DFT results

Task: estimate the WC result for triclinic KNaGa2O4 (P-1, no. 2).
Answer: harmonic average of the effective mass of holes over crystal directions 2.093 m0 and total-energy difference E − E(ordered C2/m) 2.336 meV/atom

Task: estimate the WC result for CuAl2-type CrSb2 (I4/mcm) (spins alternating (001) planes) (remark: doubtful: it includes the strain energy of another functional's geometry).
Answer: energy relative to the FM-initialized state 237.9 meV per Cr atom

Q: What does DFT (r2SCAN) give for tetragonal Rb2MnV4O13 (I4mm, no. 107)?
A: The maximum spin magnetic moment on a single atom is 2.470 μB.

Task: estimate the DFT (PBE) result for tetragonal Ag2PtH4 (I4/mmm, no. 139).
Answer: electronic DOS in a window of about ±0.2 eV centered on the Fermi energy 0.032 states/eV per atom

Q: What does DFT (PBEsol) give for Na6PbWO8 (P2)?
A: The calculated density is 5.405 g/cc, the mean NN distance is 2.112 angstrom, the cell parameter a is 5.560 angstrom, the lattice parameter b is 6.652 angstrom, the unit-cell edge length c is 5.796 angstrom and the interaxial angle β in the conventional cell is 109.7 °.

Task: estimate the DFT (PBEsol) result for tetragonal Mg2SnSiN4 (I-4, no. 82) (under an applied pressure of 2 GPa).
Answer: cell parameter a 4.692 angstrom, unit-cell edge length c 8.755 angstrom, calculated density 4.332 g/cc, mean NN distance 1.878 angstrom, minimum first-shell distance around Sn 2.057 angstrom and largest Sn–ligand distance in the first coordination shell 2.057 angstrom

Q: What does WC give for a nanosheet of SnBi2Te4?
A: The calculated band-gap energy is 0.7 eV.

Q: What does HSE06+D3(BJ) give for cubic rubidium auride (RbAu) (Pm-3m, no. 221)?
A: The calculated smallest direct gap is 1.672 eV.

Q: What does r²SCAN+rVV10 give for tetragonal ZnCdPb2O4 (P4mm, no. 99)?
A: The electron effective mass is 0.39 m0.

Q: What does DFT (PBEsol) give for trigonal lanthanum scandate (LaScO3) (P3m1, no. 156)?
A: The lowest optical-branch frequency at the BZ center (negative for an imaginary mode) is 133.7 1/cm, the ε_∞ (isotropic average) is 5.080, the long-wavelength index of refraction (isotropic average) is 2.254 and the signed birefringence (n_ε − n_ω) is -0.053.
Experimentally, LaScO3 (Pnma) has a refractive index of 2.15 (film, ellipsometry at 400 nm).

Task: estimate the hybrid DFT (HSE06) result for orthorhombic GeSc2SeTe3 (Imm2, no. 44) (+4.5% (100) biaxial strain).
Answer: calculated band-gap energy 1.0 eV

Q: What does DFT (PBEsol) give for a nanosheet of In4Se3S (in-plane ε_xx = ε_yy = +2.4%)?
A: The electron effective mass is 0.18 m0.

Task: estimate the DFT (PBEsol) result for tetragonal Sr2TiSnO6 (P4/mmm, no. 123) (remark: doubtful).
Answer: harmonic average of the effective mass of holes over crystal directions 1.072 m0

Task: estimate the DFT (PBE) result for Ti2MnFe (P4/mmm).
Answer: cell parameter a 2.967 angstrom, unit-cell edge length c 5.947 angstrom, calculated density 6.550 g/cc, mean NN distance 2.571 angstrom, minimum first-shell distance around Fe 2.571 angstrom and largest Fe–ligand distance in the first coordination shell 2.571 angstrom

Task: estimate the DFT (PBEsol) result for monoclinic Ta5Nb (P2/m, no. 10) (-2.4% [001] uniaxial strain).
Answer: cell parameter a 2.859 angstrom, lattice parameter b 4.685 angstrom, unit-cell edge length c 7.854 angstrom, calculated density 15.75 g/cc, mean NN distance 2.775 angstrom and minimum first-shell distance around Ta 2.774 angstrom

Q: What does DFT (LDA) give for rhombohedral ZrVC2 (R-3m, no. 166) (-3.6% [11-20] uniaxial strain)?
A: The cell volume per atom is 10 A^3/atom.